DFT results

formula	symmetry	system	theory	remark	computed minimum direct band gap [eV]	experiment
Y3Sc2InN6	-	slab cut parallel to the (010) plane, about 7 Å thick ({110} on the underlying tetragonal axes)	DFT-PBE	-	0.782	-
BN	-	(110) film, about 9 Å thick	HSE06@PBE	-	4.242	-
CdZnSe2	R3m	(11-20) surface, 4.1 Å film	DFT (r2SCAN)	-	2.532	bulk CdZnSe2 (alloy, F-43m): band gap 2.1 eV (experimental value quoted from Adachi's 2009 compilation)
ordered Cd0.8Zn0.2Te(11-20) surface	#160	6.8 Å film	DFT (r2SCAN)	-	1.944	Cd0.8Zn0.2Te (alloy, F-43m): optical gap 1.57 eV (300 K, transmission cut-on energy, optical transmission)
rock-salt LiCl	Fm-3m	(110) surface, 3.6 Å film	HSE06@PBE	-	6.473	bulk LiCl (Fm-3m): band gap 9.5 eV (approximate, exciton absorption not clearly separated, optical absorption)
ordered AlAs0.75Sb0.25(010) surface	#8	6.2 Å film	HSE06@PBE	doubtful: the step to a band edge, which was taken from another method's bands, may not hold here	0.860	-
ordered Ga0.75Al0.25P0.75As0.25(11-20) surface	#160	5.8 Å film	DFT-PBEsol	-	0.444	-
HfZrO4	I-4m2	(100) surface, 6.0 Å film	HSE06@PBE	-	5.819	-
Zn3SO2(110) surface	#36	5.2 Å film	PBE0@PBE	-	4.257	-
ordered Sr0.5Ca0.5H2(010) surface	#26	20.8 Å film	HSE06+D3(BJ)	-	3.502	-
hafnium dioxide (HfO2)	#61	(001) facet, 15.1 Å film	DFT-PBEsol	-	3.371	bulk HfO2 (phase not stated): smallest direct gap 5.9 eV
theta-Al2O3	C2/m	(100) surface, 5.8 Å film	HSE06@PBE	-	6.018	bulk Al2O3 (α, R-3c): band gap 8.8 eV (300 K)
Ba3GaN3	-	(0001) film, about 8 Å thick (on the ordered crystal's own axes), with In for the outermost Ga	DFT-PBE	-	0.811	-
zirconium orthosilicate (ZrSiO4)	-	slab cut parallel to the (110) plane, about 9 Å thick	DFT (LDA)	-	4.329	-
RbBSe3(010) surface	#14	12.3 Å film	DFT-PBEsol	-	1.787	-
ordered Zr0.5Ti0.5S2(010) surface	#11	7.3 Å film	hybrid DFT (HSE06)	-	1.900	-